Computed values

crystal  space group  case  expt.  functional  volume [Å³/atom]
Al4N2PAs  Pmm2  -  -  DFT (r2SCAN)  15.2
Si3GeC6  Cm  +1.5% biaxial strain in the (100) plane  -  OFR2  10.5
NbNi₂  Fd3̄m, no. 227  -  -  r2SCAN+rVV10  12.6
AsNb  I4₁md, no. 109  +2.4% isotropic strain within the (100) plane  unstrained AsNb (I41md): volume 17.39 Å³/atom (diffraction)  rev-vdW-DF2  18.4
CaGeTe₂  R3̄m, no. 166  under 1 GPa  -  PET-OMat-S (machine-learned potential)  29.6
Br₆MnNa₂Sn  R3, no. 146  -  -  DFT (r2SCAN)  29.9
Ag₄Au  I4/m, no. 87  under 2.5 GPa  -  hybrid DFT (HSE06)  17.3
ordered Mg₀.₂₅Cd₀.₇₅S  P4̄3m, no. 215  -  -  PET-MAD-S 1.6 (machine-learned potential)  24.6
Al₃Pd₂Sc  P6/mmm, no. 191  -  -  DFT (PBEsol)  16.4
CuPtW  P4/nmm, no. 129  -1% isotropic strain within the (110) plane  -  hybrid DFT (HSE06)  14.1
Ag₂HgSSnTe₃  Cm, no. 8  under 2 GPa  -  DFT (LDA)  28.6
CdCu₂S₂Se₂Ti  C2, no. 5  -  -  DFT (PBEsol)  21.0
rock-salt HfN  Fm-3m  -1% biaxial strain in the (111) plane  unstrained HfN (Fm-3m): volume 11.53 Å³/atom (diffraction)  hybrid DFT (HSE06)  11.4
AlBaGaSe₄  P4/nbm, no. 125  -1.5% isotropic strain within the (001) plane  -  r2SCAN+D3(BJ)-ATM+SOC  28.0
PdAuAgGa  I-4m2  -  -  optPBE-vdW  16.8
SnTe₆Ti₂  P3̄1m, no. 162  -  -  HSE06+D3(BJ)  26.7
NbSi₄Zr₃  Pm, no. 6  -  -  MACE-MPA-0 (machine-learned potential)  17.0
Nb₃Ru  Immm, no. 71  -  -  hybrid DFT (HSE06)  16.6
Hf₃In  Fmmm, no. 69  -  -  DFT (r2SCAN)  21.8
Ga₂LuN₃  Imm2, no. 44  -  -  DFT (PBEsol)  12.9
Ti2ZnGa3  R-3m  -  -  rev-vdW-DF2  15.2
HfRhPdSn  F-43m  -  -  hybrid DFT (HSE06)  17.2
Ge₂LaNi  R3̄m, no. 166  -  -  PET-OMat-S (machine-learned potential)  19.7
CuLiNaPS₄  I4̄, no. 82  -  -  DFT (PBEsol)  19.2